First-principles data

calcium silver arsenide CaAgAs (I41md) by WC -> volume per atom 23.1 Å³/atom; vs experiment: CaAgAs (P-62m): volume = 21.32 Å³/atom (diffraction)
Na2InScSe4 (I-4) by PET-OMAD-S+D3(BJ) (machine-learned potential) (remark: doubtful: it relaxed to a cell whose proportions differ from the given one's by over 8%) -> volume per atom 26.4 Å³/atom
niobium tin vanadium sulfide Nb2SnVS8 (Pmm2) by rVV10 -> volume per atom 20.7 Å³/atom
Ti3Co7 intermetallic (C2/m), at 5 gigapascals by r2SCAN meta-GGA -> volume per atom 11.2 Å³/atom
Ba3SiBr2 (Immm) by r2SCAN meta-GGA -> volume per atom 39.4 Å³/atom
barium platinum silicide BaPtSi3 (I4mm), (001) in-plane biaxial strain of -1.5% by revTPSS -> volume per atom 18.8 Å³/atom
calcium manganese bromide Ca2MnBr6 (R-3) by rev-vdW-DF2 -> volume per atom 30.2 Å³/atom
ordered GaSe0.5S0.5 (R3m), R3m ordering, 50% unlike pairs by rev-vdW-DF2 -> volume per atom 23.5 Å³/atom
Ru7Pt intermetallic (P4/mmm) by WC -> volume per atom 13.6 Å³/atom
barium magnesium telluride BaMgTe2 (P4/mmm) by vdW-DF-C09 -> volume per atom 35.8 Å³/atom
magnesium manganese carbide MgMn2C (R3m) by SevenNet-0 (machine-learned potential) -> volume per atom 11.9 Å³/atom
magnesium silver fluoride Mg2AgF5 (Cmcm), (001) in-plane biaxial strain of +1% by r2SCAN+D4 -> volume per atom 12.4 Å³/atom
CoPtTi2Si4 (Pm) by vdW-DF-cx -> volume per atom 14.2 Å³/atom
C14H10Ga2Cl4O4 (P-1) by r2SCAN+D4 -> volume per atom 13.2 Å³/atom
titanium tantalum aluminum nitride Ti3TaAl2N2 (P-3m1), P-3m1 ordering, 0% unlike pairs by GGA-PBEsol -> volume per atom 13.0 Å³/atom
barium iron tantalate (Ba2FeTaO6) (P4/mmm) by r2SCAN meta-GGA (remark: not the ground state) -> volume per atom 13.5 Å³/atom